Computed values

crystal, space group, system, theory, remark, result, measured
Nb8In intermetallic, #139, -, GGA-PBEsol, -, density of states within about 0.2 eV of the Fermi level 1.030 states/eV per atom, -
hafnium copper arsenide (Hf6CuAs2), #189, "(10-10) slab, 19.0 Å film", r²SCAN+SOC, doubtful: it includes the strain energy of another functional's geometry, surface energy 1.82 J/m², -
TaVO5, Pnma, "Pd substituting for V, 1 in 4", PBEsol+U, "doubtful: the moment doesn't fit the electron count, so bands are partly filled on this k-mesh", net spin moment of the cell 1.5 μB; largest spin moment on one atom 0.474 μB, -
Sn2TeSeO10, #5, -, PBEsol+D3(BJ), doubtful, hole mass (harmonic mean over directions) 2.707 m_e, -
lanthanum nickel germanide (LaNiGe), #129, "(100) slab, 4.2 Å film", BLYP, -, density of states within about 0.2 eV of the Fermi level 1.064 states/eV per atom, -
CoRh7Al8 intermetallic, #227, far pair, optB88-vdW, -, density of states within about 0.4 eV of the Fermi level 0.367 states/eV per atom, -
C14 Laves phase Na2Ba, #194, "W_Na (site 1 of 2), 1 in 24", r²SCAN, -, lattice constant a 7.187 Å; mean distance from the doped site to its 6 nearest neighbours 3.494 Å; change in volume per atom -5.204 %, -
ordered MoSe1.8Te0.2, #8, "2D sheet, 1 layer", MS-PBEl, -, calculated band gap 1.46 eV, "MoSe1.8Te0.2 (alloy, P63/mmc): optical gap = 1.49 eV (1 layer, photoluminescence peak)"
HfAu2Al intermetallic, #194, -, r²SCAN, -, volume 18.2 Å³ per atom, -
C2N2H5Cl, #36, "2D sheet, 1 layer", TASK, -, mean electron effective mass 3.26 electron masses, -
NaCl-type SnSe, -, -, MS2, -, volume 26.6 Å³ per atom, volume = 27.27 Å³/atom (diffraction)
nickel fluoride (NiF4), #2, -, N12, -, largest spin moment on one atom 1.626 μB, -
Hg3S2F2, #199, "neutral F_i, 28-atom cell", r²SCAN, -, net spin moment of the cell 1 μB; largest spin moment on one atom 0.362 μB, -
baddeleyite-type TiO2, P21/c, "(010) surface, 9.7 Å film", HSE, -, calculated smallest direct gap 3.208 eV, "bulk TiO2 (anatase, I41/amd): smallest direct gap = 3.5 eV"
Bi2Ge3O9, P63/m, "In substituting for Bi, 1 in 4", HSE06+D3(BJ), -, calculated widest gap near the Fermi level 3.655 eV; calculated gap between filled and empty levels 3.655 eV, -
TiRuCoAl intermetallic, #216, "(110) slab, 4.2 Å film", GGA-PBEsol, -, work function 4.65 eV, -
Ca5Pd2 intermetallic, #15, "(001) slab, 11.3 Å film", LDA, doubtful: it includes the strain energy of another functional's geometry, surface energy 0.81 J/m², -
ordered CdS0.5Se0.5, #2, "neutral V_S (site 1 of 2), 36-atom cell", HSE, -, calculated widest gap near the Fermi level 0.650 eV; calculated gap between filled and empty levels 0.000 eV, -
Zr2MnRh intermetallic, #123, "(110) slab, 11.3 Å film", r²SCAN, -, density of states within about 0.2 eV of the Fermi level 0.792 states/eV per atom; spin polarisation near the Fermi level -32.32 %; largest spin moment on one atom 3.549 μB, -
Sn3PtS6Te2, #8, -, HSE, -, lattice constant a 12.72 Å; lattice constant b 7.820 Å; lattice constant c 7.374 Å, -
LuMoO4Cl, #2, -, HISS+SOC, -, calculated band gap 4.81 eV, -
francium palladium selenide (Fr2PdSe2), #71, "Cl_Se, 1 in 14", GGA-PBEsol, -, substitution energy -0.16 eV, -
SrZnIn2Sn intermetallic, #107, "(100) slab, 9.5 Å film", optB88-vdW, -, work function 4.08 eV, -
RbGaPH, #156, -, LDA, -, mean electron effective mass 0.13 electron masses, -